DFT results

At the HSE06 hybrid DFT level, tetragonal CeCuOS in P4/nmm, No. 129 shows a cell volume per atom of 17 Å^3/atom. In the lab, CeCuOS (P4/nmm) shows a volume of 16.06 Å³/atom (diffraction).
At the DFT (PBEsol) level, tetragonal PdIrGe in P4/nmm, No. 129 shows a cell volume per atom of 15 Å^3/atom.